First-principles data

## Ga<sub>2</sub>NP (space group P3m1)
PBE+D3(BJ) results
cell volume per atom: 15 Å³/atom

## CdO<sub>4</sub>Zn<sub>3</sub> (space group Cm)
PET-OMat-S (machine-learned potential) results
cell volume per atom: 13 Å³/atom

## CdS (space group P6<sub>3</sub>mc), at 1 GPa
Stillinger-Weber (force field) results
cell volume per atom: 24 Å³/atom
experiment: CdS (F-43m) at ambient pressure: volume 24.81 Å³/atom (diffraction)

## hcp Co (space group P63/mmc), -1.6% biaxial strain in the (0001) plane
PW91 results
cell volume per atom: 11 Å³/atom
experiment: unstrained Co (P63/mmc): volume 11.08 Å³/atom (diffraction)

## wurtzite GaSb
PBEsol results
cell volume per atom: 29 Å³/atom

## PtSeTe (space group P3m1)
PBEsol results
cell volume per atom: 22 Å³/atom

## AsGa<sub>4</sub>PSb<sub>2</sub> (space group Cm), -2% biaxial strain in the (001) plane
MACE-MPA-0 (machine-learned potential) results
cell volume per atom: 25 Å³/atom

## Bi<sub>2</sub>O<sub>6</sub>SiZn (space group R3)
PBE results
cell volume per atom: 12 Å³/atom

## Co<sub>3</sub>NiSi<sub>8</sub> (space group Cmmm), -0.8% biaxial strain in the (001) plane
PBEsol results
cell volume per atom: 12 Å³/atom

## Cl<sub>3</sub>CsCu (space group C222<sub>1</sub>), -0.5% biaxial strain in the (001) plane
PBEsol results
cell volume per atom: 26 Å³/atom
experiment: unstrained Cl3CsCu (P6122): volume 26.94 Å³/atom (diffraction)

## WMo7N8 (space group P-6m2), -2% uniaxial strain along [1-100]
PBEsol results
cell volume per atom: 10 Å³/atom

## Al<sub>2</sub>GaInN<sub>4</sub> (space group P3m1), +2% uniaxial strain along [0001]
PET-MAD-S 1.6 (machine-learned potential) results
cell volume per atom: 12 Å³/atom

## N<sub>5</sub>Nb<sub>3</sub>Zr<sub>2</sub> (space group R-3m), at 20 GPa
r2SCAN results
cell volume per atom: 11 Å³/atom

## FePt (space group Pm-3m)
r2SCAN results
remark: not the ground state
cell volume per atom: 14 Å³/atom
experiment: FePt (P4/mmm): volume 13.80 Å³/atom (diffraction)

## Ba<sub>3</sub>O<sub>9</sub>Ti<sub>2</sub>Zr (space group Pmm2), at 16 GPa
rigid-ion Morse (force field) results
remark: doubtful
cell volume per atom: 13 Å³/atom

## C<sub>2</sub>TaTi (space group P2/m)
PBE results
cell volume per atom: 11 Å³/atom

## CdZnSe2 (space group P3m1)
PBE+D3 results
cell volume per atom: 26 Å³/atom

## Co<sub>3</sub>FeHfNi<sub>3</sub> (space group P4mm)
PET-OMat-S (machine-learned potential) results
cell volume per atom: 12 Å³/atom

## Mo<sub>4</sub>Te<sub>3</sub> (space group R-3m), -0.8% biaxial strain in the (0001) plane
PET-OMAD-S (machine-learned potential) results
cell volume per atom: 19 Å³/atom

## STeW (space group P-3m1), -1.5% biaxial strain in the (0001) plane
PBE+D3(BJ) results
cell volume per atom: 20 Å³/atom

## FeGa<sub>4</sub>MnO<sub>8</sub> (space group F-43m), -3.6% uniaxial strain along [110]
PBEsol results
remark: not the ground state
cell volume per atom: 10 Å³/atom

## FeB-type NiY
SevenNet-0 (machine-learned potential) results
cell volume per atom: 20 Å³/atom
experiment: volume 20.34 Å³/atom (diffraction)

## CGeSi<sub>8</sub> (space group Imm2)
PBEsol results
cell volume per atom: 18 Å³/atom

## Al<sub>4</sub>CoMnNi<sub>4</sub> (space group P4mm), +3% biaxial strain in the (001) plane
SevenNet-0 (machine-learned potential) results
cell volume per atom: 12 Å³/atom